{"formula": "Na2O2", "sg": "P4/mbm", "xc": "r2SCAN+rVV10", "formation energy [eV/atom]": -1.2, "measured": "Na2O2 (P-62m): formation enthalpy = -122.9 kcal/mol (298 K)"}
{"formula": "InBa2SbSe5", "sg": "#36", "xc": "HSE06 with spin-orbit coupling", "band gap with spin-orbit coupling in HSE06 [eV]": 1.47, "spin splitting at the valence edge in HSE06 [meV]": 16, "spin splitting at the conduction edge in HSE06 [meV]": 0.000, "Rashba coefficient of the conduction edge in HSE06 [eV Å]": 0.20, "share of the conduction edge's spins on one axis in HSE06 [%]": 95, "overall share of the conduction edge's spins on one axis in HSE06 [%]": 95, "measured": "band gap = 1.92 eV (powder)"}
{"formula": "AuRhLi2", "sg": "#25", "case": "no spin", "xc": "r2SCAN", "density [g/cm³]": 9.25, "cohesive energy [eV/atom]": 3.28, "states at Fermi level [per eV per atom]": 0.446}
{"formula": "hexagonal CsCdCl3", "sg": "P63/mmc", "xc": "r2SCAN+rVV10", "net magnetic moment [μB/atom]": 0.0}
{"formula": "AcTeS", "sg": "#139", "xc": "r2SCAN", "width of the clear window above the lowest plasmon [eV]": 0.51, "width of the hyperbolic range of photon energy [eV]": 1.99, "chroma C*": 55, "lightness L*": 79, "redness a*": -7, "yellowness b*": 55}
{"formula": "PtKP", "sg": "#187", "xc": "r2SCAN", "formation energy [eV/atom]": -0.6}
{"formula": "ScAcO3", "sg": "#167", "xc": "r2SCAN", "formation energy [eV/atom]": -3.8}
{"formula": "BaCsI3", "sg": "#62", "xc": "r2SCAN+rVV10", "calculated band gap [eV]": 3.9}